Within r2SCAN, the (10-11) surface of Ag3AsSe3 in R3c is found to have a surface energy σ of 0.2 J m⁻².
Within HSE06, BiTiNbO6 in P1 is found to have a V/N of 13 Å^3/atom.
Within r2SCAN+rVV10, wurtz-stannite ZnCu2SiS4 (anion: S) is found to have a ΔE_hydrolysis (to H2S) of -1.19 eV per H₂O.
Within r2SCAN+U+rVV10, ZrMoO4 in P2/c is found to have a V/N of 12 Å^3/atom.
Within r2SCAN+rVV10, the (201) surface of Sc3ThAs4 in Cmmm is found to have a work function φ of 3.6 eV.
Within r2SCAN, ReNb2Ta3 in Cmmm is found to have a V/N of 17 Å^3/atom.
Experiment gives NbSi2 (P6222) a bulk modulus of 191.5 GPa (single crystal, resonant ultrasound spectroscopy). hexagonal NbSi2 was studied in r2SCAN+rVV10, where its bulk modulus B equals 187 GPa.
Within HSE06, Ba7SrNb4V4O24 in I-42m is found to have a calculated E_gap of 2.4 eV.
Within PBEsol, Ti2AsTe2 in R-3m is found to have a bulk modulus B of 49 GPa.
The (001) surface of calcium ferrite-type CaAl2O4 in Pnma was studied in band alignment in G0W0 (on r2SCAN's bands) (remark: about 2.4 eV less on a face of like energy), where its E_vac − E_VBM at the G0W0 level equals 8.67 eV and its E_vac − E_CBM (G0W0, most stable face) equals 0.28 eV.
MgHfS3O12 in R3c was studied in r2SCAN, where its ρ_calc equals 3.31 g/cm3, its decomposition energy ΔEd (compound minus competing phases) equals -29 meV atom⁻¹ and its crystal binding energy relative to isolated atoms equals 5.11 eV/atom.
Sc2ON in R-3m was studied in r2SCAN+rVV10, where its ΔEf equals -2.8 eV/atom.
Within r2SCAN, Rh3Ni2 in C2/m is found to have a ΔEf of 0.0 eV/atom.
Within r2SCAN+rVV10, Pt2CuSe4 in P2/m is found to have a bulk modulus B of 91 GPa.
Within HSE06, ordered Mg0.125Zn0.875Se in F-43m is found to have a bandgap calculated with spin–orbit coupling (SOC) of 2.28 eV, a ρ_calc of 4.91 g/cm3 and a decomposition energy ΔEd (compound minus competing phases) of 8 meV atom⁻¹.
NiMgLa2O6 in R-3 was studied in r2SCAN+U, where its O vacancy formation energy E_vac at the surface equals 0.44 eV.
Ta2Cd2O7 in Fd-3m was studied in r2SCAN+rVV10, where its surface energy of the most stable (001) termination equals 1.467 J m⁻².
Within r2SCAN, Al2Co in Fd-3m is found to have a vF (rms) of 3.58 10⁵ m/s, a plasma frequency ωp along a of 3.56 eV, a plasma frequency for light polarized along b of 3.56 eV and a plasma frequency ωp along c of 3.56 eV.
GaPt5Mn2 in Cmmm was studied in r2SCAN, where its V/N equals 15 Å^3/atom.
CoPr2N3 in Immm was studied in r2SCAN+rVV10, where its ρ_calc equals 7.47 g/cm3, its decomposition energy ΔEd (compound minus competing phases) equals -32 meV atom⁻¹ and its DOS at the Fermi level equals 0.21 per eV per atom.
Within r2SCAN, the (10-1) surface of CrTi7C16O48 in P-1 (remark: may be polar) is found to have a surface energy σ of 0.6 J m⁻².
Within HSE06, Sr4SiAs4 in P-43n is found to have a calculated E_gap of 1.7 eV.
Within r2SCAN, the (10-10) surface of OsSb in P63/mmc is found to have a surface energy σ of 1.1 J m⁻².
Within r2SCAN, ZnPdZr6 in I4/mmm is found to have a bulk modulus B of 108 GPa.